First-principles data

HSE06 run on monoclinic Cs₂MgSiS₄ in C2, No. 5 finished: theoretical E_gap = 4.28 eV
HSE06 run on monoclinic ordered Ga₀.₂₅Al₀.₇₅N in Pm, No. 6 finished: theoretical E_gap = 4.95 eV [observed: Ga0.25Al0.75N (alloy, wurtzite, P63mc): band gap = 5.25 eV (film, 300 K, deep-UV photoluminescence)]
DD-RSH-CAM with spin-orbit coupling run on orthorhombic BiAlO₃ in Pcca, No. 54 finished: theoretical E_gap = 4.22 eV
HSE06 run on tetragonal ordered CdSe₀.₂₅S₀.₇₅ in I4/mmm, No. 139 finished: theoretical E_gap = 0.84 eV
evGW0 run on orthorhombic ordered Ga₀.₂₅Al₀.₇₅Sb in Pmn2₁, No. 31 finished: theoretical E_gap = 1.57 eV
GW (G0W0@r2SCAN) run on Dy2O2S in P-3m1 (remark: 4f levels left out) finished: theoretical E_gap = 4.83 eV
r2SCAN+rVV10 run on monoclinic Cd₂P₂Se₆ in C2/c, No. 15 finished: theoretical E_gap = 1.30 eV [observed: Cd2P2Se6 (rhombohedral, R-3): band gap = 2.28 eV]
HSE06 run on cubic LiNbIrAl in F-43m, No. 216 finished: theoretical E_gap = 0.63 eV
GW (G0W0@r2SCAN) run on monoclinic Li₆Be₂O₅ in C2, No. 5 finished: theoretical E_gap = 8.65 eV
GW (G0W0@r2SCAN) run on tetragonal Ba₂VReO₈ in I-4, No. 82 finished: theoretical E_gap = 4.24 eV
r²SCAN run on monoclinic Ag₆BiV₅F₃₆ in C2/m, No. 12, no spin finished: theoretical E_gap = 0.64 eV
HSE06 run on monoclinic Ca₈Cu₂O₉ in C2/m, No. 12 finished: theoretical E_gap = 3.51 eV
PBEsol run on cubic Ti₇Ni₃Pt₆N₃ in Pm-3m, No. 221 finished: theoretical E_gap = 0.00 eV
r2SCAN+U run on PbCuO2 in Imma finished: theoretical E_gap = 0.98 eV
r²SCAN run on hexagonal Ba₃AgCrN₃ in P6₃/m, No. 176 finished: theoretical E_gap = 0.00 eV
HSE06 run on X2-Y₂SiO₅ in C2/c, No. 15 finished: theoretical E_gap = 6.50 eV [observed: optical gap = 6.69 eV (8 K)]
r2SCAN+rVV10 run on trigonal InGa₅Sb₂₉ in P3m1, No. 156 finished: theoretical E_gap = 0.00 eV
HSE06 run on tetragonal CsZr₂N₃ in I4/mmm, No. 139 finished: theoretical E_gap = 1.88 eV
r2SCAN+rVV10 run on hexagonal KSc₂HfTaN₅ in P6₃/mmc, No. 194 finished: theoretical E_gap = 0.00 eV
r2SCAN+U+rVV10 run on MoSiO2(PO4) in C2/c finished: theoretical E_gap = 3.60 eV
HSE06 run on monoclinic ordered WSe₁.₅S₀.₅ in Cm, No. 8 finished: theoretical E_gap = 1.71 eV
HSE06 run on norsethite BaMg(CO₃)₂ in R-3c, No. 167 finished: theoretical E_gap = 6.28 eV
HSEsol run on monoclinic Rb₆BaCa₄Zr₃O₁₄ in C2, No. 5 finished: theoretical E_gap = 4.63 eV
HSE06 run on Mg38GeO40 in I4/m finished: theoretical E_gap = 6.17 eV